Computed values

Formula  Symmetry  Case  Theory  Remark  Result  lab value
AgAlO₂  R3̄m  -  LDA  -  calculated band gap Eg 1.05 eV  band gap = 3.2 eV (3-layer polytype, powder, diffuse reflectance)
GaAlAsSb  P3m1  +0.8% axial strain in the [0001] direction  HSE06@PBE  -  calculated band gap Eg 0.72 eV  -
NiPd  Pm3̄m  -  r²SCAN  without LO-TO splitting  highest optical phonon frequency at Γ 210 cm^-1  -
SrMg₂N₂  P3̄m1  under biaxial strain of -1.2% in the (0001) plane  PBE  -  strain energy per atom 2.901 meV per atom; half-trace of the in-plane stress tensor (compression negative) -2.612 GPa  -